{"formula": "GePt2Si", "sg": "P2_1/m", "case": "(010) slab, 3.6 Å thick layer", "xc": "optB88-vdW", "remark": "doubtful: it includes the strain energy of another functional's geometry", "surface energy per unit area [J/m^2]": 0.93}
{"formula": "AgLiO6Ta2", "sg": "R3", "case": "antimony incorporated on the tantalum sublattice (Sb_Ta) (site 1 of 2), 1 of 8 replaced", "xc": "PBE", "computed largest energy gap near the Fermi level [eV]": 1.942, "computed HOMO-LUMO gap [eV]": 1.942}
{"formula": "FeNi", "sg": "Cmmm", "case": "(010) slab, 5.4 Å thick layer", "xc": "PBE", "magnetic moment [μB/atom]": 1.79}
{"formula": "ruthenium(III) oxide", "sg": "C2/c", "xc": "MACE-MPA-0 (machine-learned potential)", "isotropic shear modulus μ (Hill approximation) [GPa]": 58.25, "E_Hill [GPa]": 162.2}
{"formula": "Cd2NF", "sg": "R-3m", "case": "neutral F vacancy, 28-atom cell", "xc": "PBEsol", "avg. 1NN radial relaxation around the defect (+ outward, − inward) [Å]": 0.025, "displacement d_max of the most displaced host atom [Å]": 0.139}
{"formula": "FeB-type HfSi", "sg": "Pnma", "xc": "PBE", "mean atomic volume [Å³/atom]": 17.2, "expt.": "volume = 16.97 Å³/atom (diffraction)"}
{"formula": "cubic cadmium fluoride", "case": "(111) slab, 12.7 Å thick layer", "xc": "HSE06@PBE", "ionization potential [eV]": 9.97, "expt.": "CdF2 (Fm-3m): ionisation energy = 11.7 eV (photoemission threshold, UPS)"}
{"formula": "C2WZr", "sg": "P-6m2", "case": "(11-20) slab, 7.6 Å thick layer", "xc": "r²SCAN", "remark": "doubtful: it includes the strain energy of another functional's geometry", "surface energy per unit area [J/m^2]": 2.57}
{"formula": "Al4O10SiSn", "sg": "Amm2", "xc": "MACE-MPA-0 (machine-learned potential)", "isotropic shear modulus μ (Hill approximation) [GPa]": 91.66, "E_Hill [GPa]": 237.7, "highest Γ-point phonon frequency of the simulation cell [cm^-1]": 893.0, "formation energy referenced to the Cmcm phases of Al2SiO5 and Al2SnO5 [meV atom⁻¹]": 14.04, "Poisson's ratio ν_H in the Hill approximation": 0.296, "aggregate compressional wave velocity V_P [km/s]": 8.745}
{"formula": "CdMgO6Sn2", "sg": "R3", "case": "neutral magnesium self-interstitial (Mg_i), 40-atom cell, chemical potentials of the pure elements", "xc": "r²SCAN+D3(BJ)", "remark": "doubtful: it includes the strain energy of another functional's geometry", "defect formation energy [eV]": 0.30}
{"formula": "AsGa2N", "sg": "R3m", "case": "(11-20) slab, 7.3 Å thick layer", "xc": "PBE+D3", "ionization potential [eV]": 4.90}
{"formula": "CdHgSTe", "sg": "P3m1", "case": "(11-20) slab, 4.3 Å thick layer", "xc": "SevenNet-l3i5 (machine-learned potential)", "surface energy per unit area [J/m^2]": 0.06}
{"formula": "Ge3Ni4Si", "sg": "Pm", "case": "aluminum incorporated on the germanium sublattice (Al_Ge) (site 3 of 3), with 8.33% aluminum", "xc": "rev-vdW-DF2", "mean density of states in a window of roughly ±0.4 eV centred on E_F [states/eV per atom]": 0.315}
{"formula": "cadmium zirconate", "sg": "R3c", "xc": "PBEsol", "electron effective mass [m_0]": 0.41}
{"formula": "AuIn2", "sg": "P4/nmm", "case": "neutral indium vacancy (V_In) (next to 1 Au and 12 In), 24-site supercell", "xc": "LDA", "remark": "doubtful", "mean density of states in a window of roughly ±0.4 eV centred on E_F [states/eV per atom]": 0.391}
{"formula": "AlHf2Ni2", "sg": "P4/mbm", "case": "(100) slab, 10.5 Å thick layer", "xc": "LDA", "mean density of states in a window of roughly ±0.2 eV centred on E_F [states/eV per atom]": 0.818}
{"formula": "CsCl-type RhSc", "case": "(110) slab, 9.0 Å thick layer", "xc": "r²SCAN", "work function Φ [eV]": 4.08}
{"formula": "Ag3Pt", "sg": "Pm-3m", "case": "(111) slab, 4.6 Å thick layer", "xc": "EAM (force field)", "surface energy per unit area [J/m^2]": 1.23}
{"formula": "Mo2W3", "sg": "C2/m", "xc": "LDA", "mean atomic volume [Å³/atom]": 15.4}
{"formula": "CN2Ti3", "sg": "P-3m1", "xc": "LAK", "mean density of states in a window of roughly ±0.4 eV centred on E_F [states/eV per atom]": 0.368}
{"formula": "A-type Lu2O3", "sg": "P-3m1", "case": "(0001) surface, 17.3 Å film", "xc": "r²SCAN+D3(BJ)", "remark": "doubtful: it includes the strain energy of another functional's geometry", "surface energy per unit area [J/m^2]": 1.23}
{"formula": "zinc-blende GeSi", "case": "neutral antisite silicon on the germanium sublattice (Si_Ge), in the silicon-rich limit, using a cell of 32 atoms", "xc": "PET-MAD-S 1.6 (machine-learned potential)", "defect formation energy [eV]": -0.02}
{"formula": "B2MnNb", "sg": "Amm2", "case": "(010) slab, 4.8 Å thick layer", "xc": "PBE", "magnetic moment [μB/atom]": 0.58}
{"formula": "GeO4Si", "sg": "C222_1", "case": "(110) slab, 15.2 Å thick layer", "xc": "HSE06", "ionization potential [eV]": 9.59}